Experimentally, CdSe (F-43m) has a band gap of 1.7 eV (sphalerite, 300 K, direct). With HSE06, we obtain for zinc-blende CdSe (F-43m) a calculated bandgap of 1.50 eV.
With HSEsol, we obtain for CrAu5 (Cmmm) a calculated bandgap of 0.00 eV.
Calculations on Al1 Ba1 Ca2 (P4/mmm) with PBEsol yield a calculated bandgap of 0.00 eV.
With evGW@r2SCAN, we obtain for As1 B1 Ga1 N1 (P-6m2) (+1% equibiaxial strain in (0001), other strain components zero) a calculated bandgap of 0.39 eV.
With HSE06, we obtain for N4 Nb2 Ti1 W1 (Pmm2) a calculated bandgap of 0.00 eV.
Calculations on Cs1 F6 In1 Zr1 (C2) with r2SCAN (remark: doubtful: it relaxed to a cell whose proportions differ from the given one's by over 8%) yield a calculated bandgap of 4.10 eV.
With r2SCAN+SOC, we obtain for La2AuZnAg2 (Cm) a calculated bandgap of 0.00 eV.
Calculations on Re1 Ta5 (P4/mmm) with HSE06 yield a calculated bandgap of 0.00 eV.
Calculations on ZnCl2 (I-42d) with SOGGA11 yield a calculated bandgap of 5.08 eV.
With HSE06, we obtain for CuO (P3m1) (remark: doubtful: a missing or small moment may come from starting with too little spin, or none) a calculated bandgap of 0.00 eV.
With HISS, we obtain for In3Ga2P2Sb3 (C2) (-0.8% biaxial strain in the (010) plane) a calculated bandgap of 1.33 eV.
With HSE06, we obtain for Cl1 Cs5 F4 (C2/m) a calculated bandgap of 6.46 eV.
Calculations on Mo3 W1 (Fm-3m) with rSCAN yield a calculated bandgap of 0.00 eV.
With DSH, we obtain for Al2 Au3 Rh1 S6 (C2/m) a calculated bandgap of 2.74 eV.
Calculations on Hg1 Pb1 Se2 (Cm) (P = 4 GPa) with HSE06 yield a calculated bandgap of 1.18 eV.
Calculations on SnPbSi2O8 (Cmmm) (on the lattice of SnGeSi2O8) with sX-LDA yield a calculated bandgap of 4.05 eV.
With GW (G0W0@r2SCAN), we obtain for Ca2Ga4SO7 (R3m) a calculated bandgap of 3.94 eV.
Calculations on Cl (P2$_{1}$/c) (P = 1.5 GPa) with GW (G0W0@r2SCAN) yield a calculated bandgap of 4.63 eV.
Calculations on Ge1 N2 P1 Ti4 (P-6m2) (in the unit cell of V$_{4}$GePN$_{2}$) with WC yield a calculated bandgap of 0.00 eV.
With HSE06, we obtain for Mg3SnSe4 (P4/mmm) (on the lattice of Mg3SnS4) a calculated bandgap of 0.00 eV.
Calculations on Cs1 K3 S2 (P-4m2) with LDA yield a calculated bandgap of 1.71 eV.
With LDA, we obtain for Ag1 Au1 Ba2 Sb2 (Pc) a calculated bandgap of 0.00 eV.
Calculations on Bi1 Cl6 Li1 (P312) with HSE06 yield a calculated bandgap of 1.76 eV.
With GW (G0W0@HSE06), we obtain for Li1 Na2 O3 (Cm) a calculated bandgap of 5.44 eV.
Calculations on IrCoSi2 (Pmn21) with HSE06 yield a calculated bandgap of 0.00 eV.
Calculations on Bi5 Ga4 In1 (I-4m2) with HSE06 yield a calculated bandgap of 0.00 eV.
Calculations on InGa4N2As3 (R3m) with LDA yield a calculated bandgap of 0.00 eV.
With evGW0@r2SCAN, we obtain for O3 Pd1 Te1 (P2$_{1}$/m) (+1% isotropic strain within the (001) plane) a calculated bandgap of 2.11 eV.
With mBEEF, we obtain for Bi1 O4 Y1 (C2/c) a calculated bandgap of 1.18 eV.
Measurements on unstrained Ca1 N1 Nb1 O2 (alloy, Pnma) find a band gap of 2.0 eV. With PBEsol, we obtain for Ca1 N1 Nb1 O2 (I4cm) (in the unit cell of SrNbNO$_{2}$) a calculated bandgap of 1.32 eV.
Calculations on Ca1 Cu1 Ru1 Si2 (I-4m2) with r2SCAN-L yield a calculated bandgap of 0.00 eV.
Calculations on Cs1 H1 O1 (Cmc2$_{1}$) with AK13 yield a calculated bandgap of 6.17 eV.